cubic Li₃NbS₄ (I4̄3m) was studied in r2SCAN+rVV10, where its E_f equals -1.36 eV per atom. Within HSE06, tetragonal TiVCo₂SnBi (P4̄m2) is found to have a calculated lowest direct bandgap of 1.31 eV. monoclinic GdTaO₄ (P2/c) was studied in r²SCAN, where its calculated bandgap equals 4.51 eV. monoclinic Ti₆VMnC₈ (P2/m) was studied in r²SCAN, where its magnetic moment equals 0.00 Bohr magnetons per atom. rhombohedral Fe₂Co₂NiAl₅ (R3̄m) was studied in r²SCAN, where its E_f equals -0.43 eV per atom. orthorhombic BaAu (Cmcm) was studied in r²SCAN, where its V/N equals 33.7 Å^3/atom. Experimentally, BaAu (Pnma) has a volume of 32.83 Å³/atom (diffraction). Fe(SCN)2 (C2/m) was studied in r2SCAN+rVV10, where its maximum magnetic moment on an individual atom equals 3.22 μ_B, its magnetic polarization J equals 0.00 T and its FM stabilisation energy against the most favourable competing order equals -15 meV per magnetic atom. As measured, it has an ordered moment of 4.95 μB (for Fe, 10 K, neutron powder diffraction). Within r²SCAN, Cr3BO6 (Pnma) is found to have an E_f of -2.46 eV per atom. monoclinic Na₂VSi₂O₇ (C2/c) was studied in r2SCAN+U, where its V/N equals 11.0 Å^3/atom. Within r²SCAN, monoclinic WMoO₆ (P2₁/c) is found to have a mass density of 5.85 g/cc, a formation energy with respect to competing phases of 3 meV atom⁻¹ and an E_coh per atom of 6.02 eV per atom. Within HSE06+D3, monoclinic Pt₂P₈IF₂₃ (Cm) is found to have an E_f of -2.29 eV per atom. Within r²SCAN, chalcopyrite InGaSb₂ is found to have a magnetic moment of 0.00 Bohr magnetons per atom.